DFT results

- GaGe2Bi (space group I-42d): r2SCAN+rVV10 mean atomic volume 27 Å^3/atom
- BeNiHfS4 (space group P4122): r2SCAN+rVV10 mean atomic volume 17 Å^3/atom
- Cu₂O (cuprous oxide) (space group Pn3̄m, #224): r2SCAN+rVV10 mean atomic volume 13 Å^3/atom; vs measured: volume 12.97 Å³/atom (diffraction)
- CaAs2 (space group P21/m): r2SCAN mean atomic volume 23 Å^3/atom